First-principles data

Cu2BeGeTe4 (space group I-4) | r2SCAN | density: 5.83 g/cm³ | energy above competing phases: 9 meV/atom | cohesive energy: 3.27 eV/atom
Y2N (space group P-3m1) | r2SCAN | formation energy: -1.24 eV/atom
CrB-type nickel monoboride(1 1 1) surface, spin polarisation off | r²SCAN+rVV10 | surface energy: 2.02 J/m2
β-gallium monosulfide | r²SCAN+rVV10 | formation energy: -0.77 eV/atom; vs lab value: formation enthalpy -196 kJ/mol
Cr₃Ir₇ (space group C2/m) | r2SCAN | bulk modulus: 292 GPa
Ca₆GaN₅ (space group P6₃/mcm) | r²SCAN+rVV10 | elongation of the equilibrium shape: 1 | flatness of the equilibrium shape: 1.135 | mean surface energy of the equilibrium shape: 0.97 J/m² | formation energy of a 5 nm particle: -0.883 eV per atom | sphericity of the equilibrium shape: 0.90
HfRhGe (space group P-62m), (20-21) surface | r2SCAN | surface energy: 1.79 J/m2
CdGaSbS(0 1 0) surface (space group Pca2₁), against: water | HSE06, as a correction to r²SCAN+rVV10 | ionisation energy by HSE06: 5.14 eV | electron affinity by HSE06: 3.59 eV
Y₃NiRh(1 0 0) surface (space group P2₁/m) | RPBE | adsorption energy of whole H2O in RPBE: -0.66 eV
Gd11InAl20O48 (space group F222), (001) surface | r2SCAN (remark: may be polar) | surface energy: 2.06 J/m2
Sc5Ga2Sb (space group I4/mcm) | r2SCAN | bulk modulus: 78 GPa
Hg₃CdTe₄ (space group P4̄3m), Niᵢ | r²SCAN+rVV10 | binding energy of one added Ni atom: -1.34 eV | volume that one added Ni atom takes up: 3.8 Å³ | change of the cell's net moment with one Ni atom added: 0.00 μB
Ba₈Nb₇WO₂₈ (space group P1) | r2SCAN | volume: 20.3 Å³/atom
CeAsS (space group Pnma) | r²SCAN+rVV10 | computed band gap: 0.00 eV
TiRh₄Be₃(3 1 2) surface (space group P4/mmm) | r2SCAN | work function: 4.37 eV
TlSc₃₁O₃₂(O₂)₁₆ (space group Cm) | r2SCAN | formation energy: -3.06 eV/atom
ScGaO₃ (space group P6₃cm) | r2SCAN | formation energy: -2.97 eV/atom
disodium metasilicate (space group Cmc2₁) | r²SCAN+rVV10 | volume: 12.6 Å³/atom; vs lab value: volume 12.58 Å³/atom (diffraction)
Mg₃ZnO₄ (space group Pm3̄m) | r2SCAN | bulk modulus: 175 GPa
bismuth nickel oxide (space group P2₁/c) | r2SCAN (remark: the magnetic order is undecided) | largest atomic moment: 1.39 μB | magnetisation: 0.21 T | size of the spin polarisation at Fermi level: 22 % | lead of parallel spins over the best other order: 2 meV per magnetic atom; vs lab value: BiNiO3 (P-1): ordered moment 1.76 μB (for Ni, 5 K, neutron powder diffraction)
TaNb3 (space group Fm-3m), (110) surface | the study of adsorption in BEEF-vdW (on RPBE's structures) | spread of the adsorption energy of O over BEEF-vdW's ensemble: 0.20 eV
Zn2Ge2SbP3 (space group C2) | r2SCAN | bulk modulus: 74 GPa
K₂Bi₈Se₁₃ (space group C2/m) | HSE06 | computed least direct gap: 1.47 eV; vs lab value: K2Bi8Se13 (β, P21/m): optical gap 0.54 eV (approximate value, optical)
SrCa(O₂)₂(1 0 1̄) surface (space group C2) | r2SCAN | surface energy: 0.51 J/m2
TiWTc₂ (space group Fm3̄m) | r2SCAN | computed band gap: 0.00 eV
Ga5P3Te3 (space group Cc) | a search for surface states (r²SCAN) (remark: a narrow gap among heavy atoms, without spin-orbit coupling) | computed part of the gap that surface states fill: 0.03 eV | computed reach of filled surface states into the gap: 0.00 eV | computed reach of empty surface states into the gap: 0.03 eV
Ta5N6 (space group P63/mcm), (21-30) surface | r2SCAN | work function: 3.78 eV
cubic double perovskite NaBa₂OsO₆ | r2SCAN | largest atomic moment: 0.44 μB | magnetisation: 0.08 T | size of the spin polarisation at Fermi level: 97 % | lead of parallel spins over the best other order: 13 meV per magnetic atom; vs lab value: saturation moment per atom 0.02 μB (magnetization)
Li4Bi2O5 (space group P-1), (12-1) surface | the study of adsorption in HSE06+D4 (starting from r²SCAN's structures) | adsorption energy of H by HSE06+D4: 0.50 eV
HgCdTe2 (space group P-4m2) | r2SCAN | bulk modulus: 40 GPa
Cu2MgSnSe4 (space group I-4) | r²SCAN+rVV10 | energy of the cheapest swap of two unlike atoms: 0.14 eV
LaGeSbO6 (space group P312) | HSE06 | formation energy: -2.23 eV/atom